Computed values

## mercuric fluoride (#136)
r²SCAN+rVV10 results
remark: doubtful: it includes the strain energy of another functional's geometry
formation energy: -1.56 eV/atom
measured: HgF2 (Fm-3m): formation enthalpy -405 kJ/mol (298 K)

## NbSiC2 (P63mc), at 5 GPa
PBEsol results
lattice constant a: 3.178 Å
lattice constant c: 10.87 Å
density: 5.064 g/cm³
mean distance to the nearest neighbour: 1.937 Å

## Heusler Co2MnSb (Fm-3m)
r2SCAN results
mean Fermi velocity: 8.211 10⁵ m/s
shear modulus (Hill average): 88.39 GPa
Young's modulus (Hill average): 228.0 GPa
elastic constant C11: 261.8 GPa
elastic constant C12: 140.3 GPa
elastic constant C44: 113.6 GPa

## MgCr₄O₈ (#216), +1% biaxial strain in the (001) plane
PET-OMat-S (machine-learned potential) results
volume: 11.6 Å³/atom

## PtReS₄ (#10), at 4 GPa
PBE results
calculated band gap: 0.00 eV

## PbSiO₄ (#216)
PBE results
remark: doubtful
calculated smallest direct gap: 0.695 eV

## LaCrGe₃ (#194), -3% biaxial strain in the (0001) plane, other dimensions held
revPBE results
calculated band gap: 0.00 eV
measured: unstrained LaCrGe3 (hexagonal, P63/mmc): band gap 0 eV (metallic, no gap)

## Ge₄SiC₃ (#25)
PBE results
density of states within about 0.2 eV of the Fermi level: 0.147 states/eV per atom

## Hf2CrCN2 (I4/mmm)
MACE-MPA-0 (machine-learned potential) results
remark: not the ground state
lowest optical phonon at the zone centre (negative if imaginary): 98.58 cm⁻¹

## ordered AlTe₀.₅Se₀.₅ (#123)
r2SCAN results
formation energy: 0.14 eV/atom

## hcp gold
r2SCAN results
elastic constant C33: 194.0 GPa
elastic constant C44: 19.65 GPa
Poisson's ratio (Hill average): 0.426
longitudinal speed of sound in a polycrystal: 3.136 km/s
transverse speed of sound in a polycrystal: 1.124 km/s
elastic Debye temperature: 146.0 K
measured: Au (Fm-3m): Poisson's ratio 0.44 (293 K), transverse speed of sound 1.2 km/s (approximate), Debye temperature 164 K (calorimetric, low temperature); Au (phase not stated): longitudinal speed of sound 3.24 km/s (hard drawn, isotropic)

## MgIr₂O₄ (#227), +2% biaxial strain in the (001) plane
PET-OMAD-S (machine-learned potential) results
remark: without LO-TO splitting
highest zone-center phonon: 589 cm-1

## LaAuTi2O6 (P4/mmm)
MACE-MPA-0 (machine-learned potential) results
lowest optical phonon at the zone centre (negative if imaginary): 28.96 cm⁻¹

## ordered In₀.₅Ga₀.₅AlO₃ (#8), -2% uniaxial strain along [100]
PBE results
lattice constant a: 12.00 Å
lattice constant b: 3.057 Å
lattice constant c: 6.141 Å
density: 5.111 g/cm³
mean distance to the nearest neighbour: 1.891 Å
shortest distance from Ga to its first shell of neighbours: 1.883 Å

## ordered Al₀.₂₅In₀.₇₅N (#8)
r2SCAN results
shortest distance from N to its first shell of neighbours: 1.909 Å
longest distance from N to its first shell of neighbours: 2.223 Å

## Pb2ZrTiO6 (I4mm), -2% biaxial strain in the (100) plane
PET-OMAD-S (machine-learned potential) results
volume: 13.0 Å³/atom